Computed values

Pt-Pb compound PtPb₂ (Fm-3m) by MACE-MPA-0 (machine-learned potential) → volume per atom 26.7 Å^3/atom
Sc-Ag-Al compound ScAgAl (Amm2) by SOGGA → volume per atom 18.2 Å^3/atom
Fe-Co-Ni compound FeCoNi₂ (P4/mmm) by MEAM (force field) → volume per atom 11.3 Å^3/atom
GaIn₂AsP₂ (I-4m2) by optB86b-vdW → volume per atom 25.0 Å^3/atom
beryllium lead antimonide (BePbSb₂) (I-42d), under biaxial strain of -1% in the (100) plane by r²SCAN-L → volume per atom 29.2 Å^3/atom
LaAgCuZn3 (Amm2) by PET-MAD-S 1.6 (machine-learned potential) → volume per atom 17.8 Å^3/atom
Ti-Ir-Pt compound TiIrPt₂ (P4/mmm) by PET-MAD-S 1.6 (machine-learned potential) → volume per atom 14.7 Å^3/atom
ZrTeSeCl₂ (Cm) by vdW-DF3-opt1 → volume per atom 25.2 Å^3/atom
Zn₃Be₃S₅Se (P3m1) by PET-OMAD-S (machine-learned potential) → volume per atom 17.2 Å^3/atom
Zr-Ti-Pd-In compound Zr₂TiPd₂In₃ (Amm2) by PET-OMat-S (machine-learned potential) → volume per atom 20.1 Å^3/atom
Mo-Ir-Al compound MoIr₅Al₄ (P4/mmm) by PET-OMAD-S (machine-learned potential) → volume per atom 13.6 Å^3/atom
Ga₂Se₂Te (Immm) by r²SCAN+SOC → volume per atom 25.0 Å^3/atom [measured: Ga2Se2Te (I41md): volume = 28.26 Å³/atom (diffraction)]
Au-Cu compound Au₃Cu (I4/mmm) by EAM (force field) → volume per atom 15.7 Å^3/atom [measured: Au3Cu (Pm-3m): volume = 15.76 Å³/atom (diffraction)]
gallium aluminum arsenide (GaAl₂As₃) (P3m1), under biaxial strain of -2% in the (10-10) plane by r2SCAN → volume per atom 22.2 Å^3/atom
In2AlGaSe4 (P1) by r2SCAN → volume per atom 27.5 Å^3/atom
Pt-Ag-Cu compound PtAgCu₂ (P2/m) by EAM (force field) → volume per atom 13.6 Å^3/atom
Eu2FeH6 (Fm-3m), +1% biaxial strain in the (001) plane by PBEsol+U → volume per atom 10.8 Å^3/atom
ZrTi2GeO8 (I-4) by AM05 → volume per atom 10.0 Å^3/atom
Zr-Ni-In compound ZrNi₂In (P6₃/mmc) by r2SCAN → volume per atom 15.9 Å^3/atom
Pd-Li compound Pd₇Li (Fm-3m) by r²SCAN+SOC → volume per atom 14.6 Å^3/atom
TaW5 (Cmmm) by vdW-DF3-opt1 → volume per atom 16.0 Å^3/atom
vanadium aluminum carbide (V₃AlC₂) (P6₃/mmc) by MS0 → volume per atom 10.9 Å^3/atom
Pb3SnTe4 (R-3m) by GFN1-xTB (tight binding) → volume per atom 28.9 Å^3/atom
Al₃InP₃Sb (Amm2) by vdW-DF-cx → volume per atom 23.7 Å^3/atom